Computed values

compound, space group, system, experiment, functional, volume [Å³ per atom]
cubic SrScO3, No. 221, -, -, r2SCAN meta-GGA, 13.8
trigonal PbMn5S6, No. 156, -, -, GGA-PBEsol, 22.1
tetragonal Fe4IrCoSi2, No. 115, -, -, DFT-LDA, 10.9
rhombohedral GeBi2Se4, No. 166, "biaxial ε_∥ = -0.8%, (0001) plane", -, PET-OMat-S (machine-learned potential), 26.3
tetragonal Hf2Ti2MoIr3, No. 119, "biaxial ε_∥ = +0.5%, (001) plane", -, r2SCAN meta-GGA, 16.3
Ta2WGe2, P4/mbm, -, -, PET-OMat-S (machine-learned potential), 16.4
monoclinic Hg5ZnS4TeSe, No. 6, -, -, Stillinger-Weber (force field), 26.0
C6H4BrNO, P21/c, at 2 GPa, "C6H4BrNO (P21/c) at ambient pressure: volume 12.52 Å³/atom (290 K, diffraction)", rVV10, 10.5
cotunnite HfO2, Pnma, -, HfO2 (P21/c): volume 11.53 Å³/atom (diffraction), PET-MAD-S 1.6 (machine-learned potential), 9.9
Ca4Mg4Si3Ge, I4mm, +1.5% biaxial strain in the (001) plane, -, SOGGA11, 26.0
rhombohedral Mg2Cu3SbO6, No. 167, "biaxial ε_∥ = -2.4%, (10-10) plane", -, MACE-MPA-0+D3(BJ) (machine-learned potential), 11.7
hexagonal TiNi3, No. 194, -, -, PET-OMat-S (machine-learned potential), 11.7